RbSmS2 (R-3m): calculated and measured properties

Volume. Calculations give 27.77 Å³/atom with DFT-PBEsol, 28.66 Å³/atom with DFT-r2SCAN, 28.17 Å³/atom with r2SCAN+rVV10 and 29.14 Å³/atom with MACE-MPA-0 (machine-learned potential). Measurements give 28.34 Å³/atom (293 K, diffraction).

Lattice constant a. Calculations give 4.136 Å with DFT-PBEsol. Measurements give 4.141 Å (α-NaFeO2 type, X-ray diffraction).

Lattice constant c. Calculations give 22.5 Å with DFT-PBEsol. Experiment gives 22.88 Å and 22.86 Å (α-NaFeO2 type, X-ray diffraction).